At the MACE-MPA-0+D3(BJ) (machine-learned potential) level, ordered Ga0.8Al0.2As0.6Sb0.4 (Cm) shows a volume of 25.0 Å³ per atom. At the MACE-MPA-0 (machine-learned potential) level, full-Heusler HfPd2Sn shows a volume of 18.0 Å³ per atom. According to PET-OMAD-S (machine-learned potential), ordered Hf0.5Ti0.5In0.5Al0.5 (I4/mmm) has a volume of 18.4 Å³ per atom. At the DFT-PBEsol level, CO2 (C2) shows a volume of 9.2 Å³ per atom. Experiment gives CO2 (Pa-3) a volume of 14.82 Å³/atom (150 K, diffraction). According to hybrid DFT (HSE06), K4SnPbSe2Te2 (Pm) has a volume of 41.0 Å³ per atom. According to DFT-PBEsol, Sc2Zn3Si (Fmmm) has a volume of 16.3 Å³ per atom. At the r2SCAN+D3(BJ) level, NbVB (I4/mmm) shows a volume of 11.9 Å³ per atom. At the DFT-PBEsol level, Pd5Ag2Cu2Sn3 (Imm2) shows a volume of 15.9 Å³ per atom. According to MACE-MPA-0 (machine-learned potential), Sc3PdGe3 (C2/m) has a volume of 18.8 Å³ per atom. According to AM05, Ca2Au2Cu (Immm) (remark: doubtful: it relaxed to a cell whose proportions differ from the given one's by over 8%) has a volume of 22.0 Å³ per atom. At the DFT-PBEsol level, Li2RaSnSe4 (I-42m) shows a volume of 27.3 Å³ per atom. According to DFT (r2SCAN), ordered BaSe0.75Te0.25 (I4/mmm) has a volume of 38.6 Å³ per atom. According to PET-OMat-S (machine-learned potential), Ru3Ni3GeSi2 (P-62m) has a volume of 12.4 Å³ per atom. According to PET-OMat-S (machine-learned potential), ordered In0.25Al0.25Ga0.5Sb0.25As0.75 (Pmm2) has a volume of 26.8 Å³ per atom. At the DFT-PBEsol level, YTaN2O (Pmc2_1) shows a volume of 12.8 Å³ per atom. At the DFT (r2SCAN) level, Ag2BiO3 (Pc) shows a volume of 15.2 Å³ per atom. As measured, it has a volume of 14.99 Å³/atom (diffraction). At the DFT (r2SCAN) level, Hf2Zr4Sn2Ge (Amm2) shows a volume of 21.7 Å³ per atom. According to DFT-PBEsol, Nb2RuAl3 (P6_3/mmc) has a volume of 15.2 Å³ per atom. According to optPBE-vdW, TiIrRh2 (P4/mmm) has a volume of 14.5 Å³ per atom. According to DFT (r2SCAN), CdSn8 (I4/mmm) has a volume of 26.8 Å³ per atom. According to CHGNet 0.3.0 (machine-learned potential), VAlF5 (Immm) has a volume of 12.6 Å³ per atom. According to DFT (r2SCAN), TlAsTe2 (R3m) has a volume of 31.3 Å³ per atom. According to DFT (r2SCAN), InGa6N4Sb3 (Cm) has a volume of 18.3 Å³ per atom. According to DFT (r2SCAN), BaCa2La3Ge3Sn3 (C2) has a volume of 30.0 Å³ per atom. According to MACE-MPA-0 (machine-learned potential), Ti2V2C3 (C2/m) has a volume of 10.9 Å³ per atom. At the DFT (r2SCAN) level, Zr4Se7S (R3m) shows a volume of 26.3 Å³ per atom. According to r2SCAN+D3(BJ), Al2Se5 (Cc) has a volume of 25.1 Å³ per atom. At the SevenNet-0 (machine-learned potential) level, SnS2 (Pa-3) shows a volume of 22.0 Å³ per atom. According to r2SCAN+rVV10, MgPbBr4 (P2/m) has a volume of 30.8 Å³ per atom. At the PET-OMat-S (machine-learned potential) level, Ti2VGe2 (P4/mbm) shows a volume of 15.5 Å³ per atom. According to DFT-PBEsol, Sr5CaSn10 (Amm2) has a volume of 29.7 Å³ per atom. According to DFT (r2SCAN), LiTaNb2O8 (P-1) has a volume of 11.5 Å³ per atom.